Simulation summary

Ta2CSi (space group R-3m) was studied in PET-OMAD-S (machine-learned potential) (remark: without LO-TO splitting), where its top zone-centre optical mode equals 681 cm⁻¹.
Within optB88-vdW, MoWTeSe3 (space group P1) (uniaxially strained by -1% along [001]) (remark: doubtful) is found to have a me* of 0.56 m0.
Within PBE0@PBE, WMoO6 (space group Pm) (+1.2% uniaxial strain along [010]) is found to have a computed VBM–CBM gap of 3.60 eV.
SnPSe3 (space group P2_1/c) (uniaxially strained by -1% along [100]) was studied in HSEsol, where its computed direct gap Eg,dir equals 2.028 eV. Experimentally, unstrained SnPSe3 (P21/c) has a band gap of 1.73 eV (single crystal).
Na3ClI2 (space group P-3m1) (under biaxial strain of -1.5% in the (0001) plane) was studied in PBE+D3, where its V/N equals 28.8 Å3/atom.
Si (space group I-43m) (at 1 GPa) was studied in PBE, where its V/N equals 22.1 Å3/atom. In experiments on Si (Fd-3m) at ambient pressure, the volume is 20.02 Å³/atom (300 K, diffraction).
Within rSCAN, Sn2AuIn (space group Fm-3m) (remark: doubtful) is found to have a DOS within ~0.2 eV of EF of 0.403 states/eV per atom and an average band velocity magnitude at EF of 8.106 10⁵ m/s.
ZnCd4Te5 (space group Imm2) (under biaxial strain of -2% in the (001) plane) was studied in PET-OMAD-S (machine-learned potential), where its strain energy equals 3.670 meV/atom and its average in-plane stress (σxx + σyy)/2 (tensile > 0) equals -0.891 GPa.